Simulation summary

crystal; space group; expt.; theory; result
Na2LiAgTe2; Ibam; -; r2SCAN+rVV10; ΔH_f -0.83 eV atom⁻¹
TiNbRu2; No. 225; -; isotropic Eliashberg theory in r2SCAN; isotropic Eliashberg T_c (r2SCAN) 16.7 K
LaCd; No. 51; LaCd (Pm-3m): volume 29.89 Å³/atom (diffraction); r2SCAN; V/N 30.0 Å³/atom
YGaS2; R-3m; -; a calculation of effective masses (r2SCAN on HSE06's structure, without spin-orbit coupling); "average effective mass of holes with the r²SCAN functional 0.30 mₑ; DOS effective mass of electrons m_de 2.02 mₑ; lightest principal electron mass 0.55 mₑ; electron effective mass in the heaviest direction 1.76 mₑ; energy of the next band above the CBM at the same k-point, relative to the CBM 0.56 eV; density of states effective mass of holes m_dh 0.30 mₑ"